First-principles data

At the r²SCAN+D3(BJ) level, Mo2W2S7Se (No. 156) shows an average volume per atom of 18.2 Å³ per atom.

At the PBEsol level, Zn5La (No. 191) shows an average volume per atom of 17.4 Å³ per atom. In the lab, it shows a volume of 18.36 Å³/atom (296 K, diffraction).

According to SevenNet-0 (machine-learned potential), cubic perovskite RbMgF3 (Pm-3m) has an average volume per atom of 14.1 Å³ per atom.

According to SevenNet-0 (machine-learned potential), zinc-blende InSb (F-43m) has an average volume per atom of 36.5 Å³ per atom. Experiment gives it a volume of 34.12 Å³/atom (diffraction).

According to PBE, β-WB (+0.75% strain applied along the [001] axis) has an average volume per atom of 10.5 Å³ per atom. As measured, unstrained WB (I41/amd) has a volume of 10.27 Å³/atom (diffraction).

At the PBEsol level, Li2RhScO4 (P-3m1) shows an average volume per atom of 12.0 Å³ per atom.

According to PBEsol, SnSi3C4 (No. 215) has an average volume per atom of 11.8 Å³ per atom.

According to PBE, Hf2ZrMoN4 (P4mm) (at 6 GPa) has an average volume per atom of 11.2 Å³ per atom.

At the PET-OMat-S (machine-learned potential) level, Zr2Ti2VN5 (R3m) shows an average volume per atom of 10.5 Å³ per atom.

According to PBE, Ta2Au2P3Cl3 (No. 38) has an average volume per atom of 19.6 Å³ per atom.

At the PBE level, kesterite-type SnZnCu2S4 ((001) in-plane biaxial strain of +1%) shows an average volume per atom of 20.7 Å³ per atom. When unstrained SnZnCu2S4 (I-4) is measured, the volume is 20.02 Å³/atom (293 K, diffraction).

At the LDA level, FeRh (No. 65) shows an average volume per atom of 12.4 Å³ per atom. Experimentally, FeRh (Pm-3m) has a volume of 13.41 Å³/atom (diffraction).

According to PBE, CaZn2Sb2 (P-3m1) has an average volume per atom of 26.2 Å³ per atom. As measured, it has a volume of 25.50 Å³/atom (diffraction).

According to MACE-MPA-0+D3(BJ) (machine-learned potential), Al2GaLuO6 (No. 146) has an average volume per atom of 10.0 Å³ per atom.

At the PBE level, In3AlN4 (No. 221) shows an average volume per atom of 12.1 Å³ per atom.

According to PBE, RuZrN2 (No. 164) has an average volume per atom of 11.2 Å³ per atom.